Calculated properties

With DFT (PBEsol), we obtain for antiperovskite SnSr₃O ((001) biaxial strain, ε = +2.4%) a strain energy of 9.601 meV atom⁻¹ and a ⟨σ∥⟩ (tension positive) of 2.313 GPa.

Calculations on Zn₂Pd₂La₄BC [I4/mmm, tetragonal] with hybrid DFT (HSE06) yield a calculated bandgap of 0.00 eV.

Calculations on ZnLaSi [P-6m2, hexagonal] ((0001) biaxial strain, ε = +3%) with PET-OMAD-S (machine-learned potential) (remark: without LO-TO splitting) yield a highest optical phonon frequency at Γ of 282 cm-1.

With DFT (r2SCAN), we obtain for AuCuSc₁₀ [I4/mmm, tetragonal] a calculated bandgap of 0.00 eV.

With DFT (PBEsol), we obtain for LiPt₂Y [I4/mmm, tetragonal] (in the unit cell of YPt₂Cu) a ρph(300 K) in the ab plane of 17.56 μΩ·cm, a c-axis electron-phonon resistivity at 300 K of 20.02 μΩ·cm, a λep of 0.407 and a conduction-electron mean free path at 300 K of 6.762 nm.

With WC, we obtain for La₂Mg₃Ca [P4/mmm, tetragonal] an electronic DOS in a window of about ±0.4 eV centered on the Fermi energy of 0.918 states/eV per atom.

With DFT (PBEsol), we obtain for NaAg3Br3I [P4/mmm] an average ε∞ of 5.850 and a direction-averaged n(0) of 2.419.

Calculations on ordered CdS₀.₅Te₀.₅ [P3m1, trigonal] with Stillinger-Weber (force field) yield a cell volume per atom of 29.1 Å^3/atom.

With PBEsol+DMFT, we obtain for VMoN [P4/nmm] a maximum dynamically screened moment of a d shell in the paramagnetic state of 0.183 μ_B, a largest instantaneous d-shell magnetic moment of 1.759 μ_B and an effective mass enhancement of 1.255.

With DFT (r2SCAN), we obtain for Zn₄AuTi [P6/mmm, hexagonal] an electronic DOS in a window of about ±0.2 eV centered on the Fermi energy of 0.484 states/eV per atom, a ħω_p (directional average) of 4.941 eV, an ab-plane unscreened plasma frequency of 4.357 eV, a Drude plasma energy ħω_p along the c axis of 5.941 eV, a direction-averaged ρλ of 11.46 10⁻¹⁶ Ω m² and an ab-plane ρ × λ of 13.76 10⁻¹⁶ Ω m².

With r2SCAN+rVV10+SOC, we obtain for Si₂S₃ [R-3m, rhombohedral] a cell volume per atom of 17.4 Å^3/atom.

Calculations on PdCu₂Ti₃ [P4/mmm, tetragonal] with DFT (r2SCAN) yield a c-axis resistivity scaling figure of merit (ρ0λ) of 10.05 10⁻¹⁶ Ω m².

Calculations on Heusler AlCu₂Ti ((001) biaxial strain, ε = -1.6%) with MS0 yield a cell volume per atom of 13.1 Å^3/atom. Experiment gives unstrained AlCu2Ti (Fm-3m) a volume of 13.66 Å³/atom (diffraction).

Calculations on strontium hafnate (SrHfO₃) [Imma, orthorhombic] with DFT (r2SCAN) yield a cell volume per atom of 13.7 Å^3/atom.

With DFT (PBEsol), we obtain for AuNa₄Cl₃ [Pm-3m, cubic] an electron effective mass m* of 0.46 m₀.

Calculations on BaMg2AgAu [I4mm] with DFT (r2SCAN) yield a density of 6.297 g/cm^3, an average nearest-neighbor distance of 2.943 Å, an a of 4.500 Å, a cell length c of 12.78 Å and an average nearest-neighbor distance at the 5-coordinate Au site of 2.821 Å.

Calculations on YInSc₂N₄ [P2/m, monoclinic] with DFT (PBEsol) (remark: doubtful) yield an average ε∞ of 10.37 and a direction-averaged n(0) of 3.220.

Calculations on Co₃Si [Pm-3m, cubic] ((111) biaxial strain, ε = +1.5%) with MGGAC yield a total magnetic moment per atom of 0.94 μB/atom.

Calculations on Hg₄Mg₂Se₅S [Cm, monoclinic] with SevenNet-l3i5 (machine-learned potential) (remark: without LO-TO splitting) yield a highest optical phonon frequency at Γ of 311 cm-1.

With vdW-DF-cx, we obtain for CuSi₂P₃ [Imm2, orthorhombic] an E_form of -0.18 eV atom⁻¹.

Calculations on Zn₂Mg₄GeO₈ [I4/mmm, tetragonal] with r2SCAN+D3(BJ)-ATM yield a cell volume per atom of 9.9 Å^3/atom.

Calculations on ordered Mg₀.₂₅Cd₀.₂₅Zn₀.₅O [I-42m, tetragonal] with PBEsol on HSE06 bands + SOC yield an isotropically averaged electron mobility μe at 300 K of 188.5 cm²/Vs, a μe in the basal plane at 300 K of 192.5 cm²/Vs and a c-axis electron mobility at 300 K of 180.6 cm²/Vs.

Calculations on AuAg₂SbTe₄ [I-42m, tetragonal] with hybrid DFT (HSE06) yield an E_form of -0.08 eV atom⁻¹.

Calculations on ordered Cd₀.₇₅Zn₀.₂₅Se₀.₂₅Te₀.₇₅ [R3m, rhombohedral] with r2SCAN-L yield a hole effective mass (harmonic mean over directions) of 0.239 m₀.

Calculations on Zn₃MnTe₄ [P-42m, tetragonal] with PET-OMat-S+D3(BJ) (machine-learned potential) yield a G_VRH of 16.36 GPa, a VRH Young's modulus of 44.25 GPa, a C11 of 62.56 GPa, a C12 of 43.84 GPa, a C13 of 43.78 GPa and a C33 of 62.53 GPa.

Calculations on Ni₄Mo [R-3m, rhombohedral] with MACE-MPA-0 (machine-learned potential) yield a lowest Γ-point phonon frequency excluding acoustic modes (imaginary reported as negative) of 73.27 cm-1.

With hybrid DFT (HSE06), we obtain for Al₄Ag [R-3m, rhombohedral] (-1% strain applied along the [11-20] axis) an electronic DOS in a window of about ±0.2 eV centered on the Fermi energy of 0.253 states/eV per atom, a strain energy of 0.932 meV atom⁻¹ and a σ (uniaxial, tension positive) of -1.575 GPa.

With HISS, we obtain for GaZnLa [P4/nmm, tetragonal] a calculated bandgap of 0.00 eV.

With DFT (r2SCAN), we obtain for PbIr₂Sc [Fm-3m, cubic] an E_form of -0.34 eV atom⁻¹.

Calculations on Pt₃Ti₃Ge₂C [I-4m2, tetragonal] with DFT (PBEsol) (remark: doubtful) yield an average ε∞ of 20.47 and a direction-averaged n(0) of 4.525.

With DFT (r2SCAN), we obtain for beta′-molybdenum trioxide ([010], [001] shear strain component = +2.25%) a strain energy of 1.095 meV atom⁻¹ and a τ of 1.131 GPa.

With N12, we obtain for ScSr₂SbO₆ [R-3, rhombohedral] an electron effective mass m* of 0.64 m₀.